Calculated properties

PbCl2-type CaF$_{2}$; r2SCAN; volume: 12.3 Å³/atom [experimental value: CaF2 (Fm-3m): volume = 13.59 Å³/atom (diffraction)]
NiCo$_{4}$Fe (P3m1, No. 156), +0.5% biaxial strain parallel to (0001); optB88-vdW; volume: 10.9 Å³/atom
TiSnS3Se (P3m1); rVV10 (remark: without LO-TO splitting); highest zone-center phonon: 343 cm-1
delafossite AlAgO$_{2}$ (R$\bar{3}$m, No. 166); PBE+D3; volume: 11.1 Å³/atom [experimental value: AlAgO2 (P63/mmc): volume = 11.09 Å³/atom (diffraction)]
ε-SnAg$_{3}$; CHGNet 0.3.0 (machine-learned potential); volume: 19.5 Å³/atom [experimental value: volume = 18.49 Å³/atom (diffraction)]
Ga$_{2}$Te$_{5}$ (I4/m, No. 87); r2SCAN+D4 (remark: doubtful); static dielectric constant: 21.9
AlCsO$_{2}$ (Fd$\bar{3}$m, No. 227); r2SCAN; calculated band gap: 5.35 eV
ordered Si$_{0.5}$Ge$_{0.5}$ (R$\bar{3}$m, No. 166), +1.5% biaxial strain parallel to (0001); PBE; calculated smallest direct gap: 0.261 eV